Computed values

Crystal; Symmetry; System; Functional; Volume [Å³ per atom]; measured
4H-gallium selenide; -; ε_[1-100] = +1%, uniaxial; rVV10; 25.8; unstrained GaSe (P63mc): volume = 24.41 Å³/atom (diffraction)
L12 HfIr3; -; -; DFT-PBEsol; 15.1; volume = 15.13 Å³/atom (diffraction)
Ir5Pt3; P4/mmm; -; DFT-HSE06; 14.4; -
BaCa5O18Sr2Ta4; P-6; -; DFT-r2SCAN; 15.0; -
Li2PbSe3Sn; Cm; -; DFT-HSE06; 25.4; -
V2Al; Cmcm; at 3 GPa; DFT-r2SCAN; 13.6; -
HgSeTeZn; P3m1; -; PET-OMat-S (machine-learned potential); 30.1; -
B2PAs; I-42d; -; DFT-r2SCAN; 12.6; -
CaGaZn3; I4mm; -; PET-OMat-S (machine-learned potential); 19.5; -
BaIn2Sr; P4/mmm; -; DFT (LDA); 33.2; -
weberite-type La3O7Ta; -; ε_[100] = +0.5%, uniaxial; N12; 14.7; -
Mg2NiSc2; I4/mmm; (001) in-plane biaxial strain of +1%; DFT-HSE06; 20.3; -
L12 NbZn3; Pm-3m; -; DFT-r2SCAN; 14.9; volume = 15.22 Å³/atom (diffraction)
InGaS2; I4/mcm; -; DFT-PBEsol; 22.3; -
CuRh2Sn; I4/mmm; -; PET-OMat-S (machine-learned potential); 15.0; CuRh2Sn (Fm-3m): volume = 14.51 Å³/atom (diffraction)
Ca2O4Ti; I4/mmm; -; DFT-r2SCAN; 12.5; -
tetragonal diplatinum silicide; -; -; DFT-HSE06; 15.3; volume = 15.49 Å³/atom (diffraction)
V2GaC; P63/mmc; -; DFT (LDA); 11.4; -
AuSbSe2; R-3m; -; GAM; 25.9; -
germanium carbide; Iba2; -; DFT-r2SCAN; 11.6; -
NiTa2V3; R-3m; -; MACE-MPA-0 (machine-learned potential); 14.7; -
Au3Nb2; Fmmm; -; DFT-PBEsol; 17.0; -
Hf2O7Sc2; C2/m; -; DFT-PBEsol; 14.3; -
IrNiV; P6_3/mmc; -; DFT-PBEsol; 12.4; -